Simulation summary

formula; symmetry; functional; remark; calculated bandgap [eV]; measured
Ge2Te3; C2; HSE06 hybrid DFT; -; 1.4; -
SnCu2BaS4; P3121; an optimally tuned hybrid with spin-orbit coupling; -; 1.8; band gap 1.88 eV (UV-vis diffuse reflectance)
ZrSrSe3; Pnma; HSE06 hybrid DFT; -; 0.8; -
Na3AlAs2; Ibam; DD-r²SCANH with spin-orbit coupling; -; 2.2; -
InCd2AgSe4; Pmn21; r²SCAN+rVV10; -; 0.8; -
NdSeF; P4/nmm; HSE06 hybrid DFT; 4f levels left out; 1.7; -
Al2BiNdO6; Imm2; r²SCAN+rVV10; 4f levels left out; 3.4; -
LaSrNaBr6; P3; HSE06 hybrid DFT; -; 5.2; -
PbGeB2O6; R-3; HSE06 hybrid DFT; -; 5.4; -
Cu12Al3Si; P4/mmm; r2SCAN meta-GGA; -; 0.0; -
Ga5P3Se3; Cc; DD-RSH-CAM with spin-orbit coupling; -; 2.3; -
hexagonal SmPO4; -; HSE06 hybrid DFT; 4f levels left out; 7.2; -
RuBiO4; P21/c; HSE06 hybrid DFT; -; 1.4; -
ErGaO3; P63cm; r²SCANh; 4f levels left out; 4.6; -
Rb2Sn(OH)6; R-3; DD-r²SCANH with spin-orbit coupling; -; 8.0; -
Sr2SiS4; P21; r²SCANh; -; 4.1; Sr2SiS4 (monoclinic P21/m): band gap 4.35 eV (powder, diffuse reflectance)
protoenstatite (MgSiO3); -; r²SCAN0; -; 7.9; MgSiO3 (enstatite, Pbca): band gap 8.8 eV (300 K, normal-incidence specular reflectance)
MgCa2BaSi2O8; P-3; DD-RSH-CAM with spin-orbit coupling; -; 8.8; -
Ca5CrN5; C2/m; HSE06 hybrid DFT; -; 0.6; -
TiSc2O5; Pnma; HSE06 hybrid DFT; -; 4.9; -
HgZnSeS; R3m; HSE06 hybrid DFT; -; 1.2; -
BeAl2S4; I-42m; HSE06 hybrid DFT; -; 4.0; -
AlLa3O6; Cmc21; HSE06 hybrid DFT; -; 5.8; -
BaGe2O5; C2/c; HSE06 hybrid DFT; -; 5.0; -